Simulation summary

| compound | space group | system | functional | remark | result | experiment |
|---|---|---|---|---|---|---|
| weberite-type La3TaO7 | Cmcm, #63 | +1% [100] uniaxial strain | DFT (PBEsol) | - | strain energy per atom 0.803 meV/atom; uniaxial normal stress (compression negative) 1.769 GPa | - |
| Ge4As7N | R3, #146 | - | HSEsol | - | calculated energy gap 0.00 eV | - |
| MgSc2Zr | P4/mmm, #123 | - | hybrid DFT (HSE06) | - | cell volume per atom 23.9 A^3/atom | - |
| CsAu2PSe4 | I222, #23 | at 1.5 gigapascals | HISS | - | wavenumber of the lowest-lying optical phonon at the Brillouin zone centre (negative if imaginary) 11.87 cm-1 | - |
| LaBiO4 | I41/a, #88 | - | MS-B86bl | - | calculated energy gap 1.41 eV | - |
| MgCd3F8 | Immm, #71 | - | DFT (r2SCAN) | - | calculated energy gap 4.16 eV | - |
| AuAlS2 | R-3m, #166 | - | DFT (PBEsol) | - | elastic constant C13 55.58 GPa; elastic constant C33 352.1 GPa; elastic constant C44 12.48 GPa; polycrystalline Poisson's ratio ν (Hill average) 0.342; v_L (polycrystal) 4.498 km/s; isotropic aggregate V_S 2.204 km/s | - |
| CaLaRhNi | Amm2 | - | DFT (r2SCAN) | - | volumetric mass density 6.240 g/cm3; mean nearest-neighbour distance 2.752 Å; cell parameter a 4.127 Å; lattice constant b 4.072 Å; cell parameter along the c axis 10.79 Å; ⟨d⟩ from the Rh site to its 2 NNs 2.497 Å | - |
| α′-Ag3In | Pm-3m | +3.38% shear strain between [001] and [110] | hybrid DFT (HSE06) | - | D(E) averaged from about 0.2 eV below to about 0.2 eV above E_F 0.244 states/eV per atom; avg. Fermi velocity v_F 14.15 10⁵ m/s; shear stress component 1.720 GPa | - |
| Sb4Se4TeS | P2/m, #10 | - | rVV10 | without LO-TO splitting | highest-frequency Γ mode without LO–TO splitting 190 cm-1 | - |
| indium sulphide | Imm2, #44 | +1% [100] uniaxial strain | HSE12 | - | calculated lowest direct bandgap 2.274 eV | unstrained In2S3 (β, I41/amd): smallest direct gap = 2.0 eV (300 K, optical) |
| Ti4Mn | I4/m, #87 | using the Ti4Mo cell parameters | SevenNet-l3i5 (machine-learned potential) | - | wavenumber of the lowest-lying optical phonon at the Brillouin zone centre (negative if imaginary) 78.94 cm-1 | - |
| CoPtSe4 | P2/m, #10 | -1.5% [010] uniaxial strain | r2SCAN+rVV10 | without LO-TO splitting | highest-frequency Γ mode without LO–TO splitting 285 cm-1 | - |
| ScNiZn4 | P-6m2, #187 | - | OFR2 | - | ΔH_f -0.31 eV/atom | - |
| HfZr3N | Pm-3m, #221 | - | hybrid DFT (HSE06) | doubtful: it includes the strain energy of another functional's geometry | ΔH_f -0.76 eV/atom | - |
| lithium peroxide | P42/mnm, #136 | - | hybrid DFT (HSE06) | - | calculated lowest direct bandgap 5.817 eV | LiO (P63/mmc): optical gap = 3.0 eV (powder, 295 K, UV/Vis diffuse reflectance) |
| Cu2ZrSTe2 | C2/m, #12 | - | DFT (r2SCAN) | - | hole effective mass (harmonic mean over directions) 0.334 m₀ | - |
| MgHg2Zn2Te5 | R3m | - | DFT (PBEsol) | without LO-TO splitting | highest-frequency Γ mode without LO–TO splitting 271 cm-1 | - |
| Ir2PdAl3 | P4/mmm | on the lattice of Ir2PdGa3 | DFT (PBEsol) | - | c-axis resistivity–mean free path product 12.38 10⁻¹⁶ Ω m² | - |
| Ti2Sn3S7Se3 | P3m1, #156 | +1.5% [11-20] uniaxial strain | rVV10 | doubtful: the cells may differ in a second way, such as a distortion that only some of them made, so their differences needn't come from the stated change | strain energy per atom 1.515 meV/atom | - |
| ZnTe | F-43m | - | r2SCAN+D3(BJ) | - | cell volume per atom 27.7 A^3/atom | volume = 28.08 Å³/atom (diffraction) |
| Sc2GeSe | R-3m, #166 | [0001], [1-100] shear strain component = +3.38% | HISS | - | wavenumber of the lowest-lying optical phonon at the Brillouin zone centre (negative if imaginary) 129.9 cm-1 | - |
| MgZnTe2 | I-42d, #122 | +1% (110) biaxial strain | HSEsol+SOC | - | wavenumber of the lowest-lying optical phonon at the Brillouin zone centre (negative if imaginary) 56.33 cm-1 | - |
| Ir7Ga | Fm-3m, #225 | - | DFT-LDA | - | D(E) averaged from about 0.2 eV below to about 0.2 eV above E_F 0.831 states/eV per atom | - |
| Heusler HfPd2Sn | Fm-3m | -1.6% biaxial strain in the (001) plane | DFT (r2SCAN) | without LO-TO splitting | highest-frequency Γ mode without LO–TO splitting 148 cm-1 | - |
| ScAl3N4 | P3m1 | - | hybrid DFT (HSE06) | - | calculated energy gap 4.23 eV | - |
| Al8NP7 | P-4m2, #115 | - | AM05 | - | conduction-band effective mass 0.27 m₀ | - |
| TiNH | F-43m, #216 | [001], [110] shear strain component = +4.5% | PET-OMat-S (machine-learned potential) | without LO-TO splitting | highest-frequency Γ mode without LO–TO splitting 1172 cm-1 | - |
| Cs2AuScH6 | Cm, #8 | - | DD-RSH-CAM | - | calculated lowest direct bandgap 4.744 eV | - |
| Cu2AlSi | Fm-3m, #225 | - | hybrid DFT (HSE06) | - | cell volume per atom 13.5 A^3/atom | - |
| TaV3CN | Imm2, #44 | - | r2SCAN+SOC | - | cell volume per atom 11.8 A^3/atom | - |
| CsRbIn2Cl6 | Cm | - | PET-OMAD-S+D3(BJ) (machine-learned potential) | without LO-TO splitting | highest-frequency Γ mode without LO–TO splitting 308 cm-1 | - |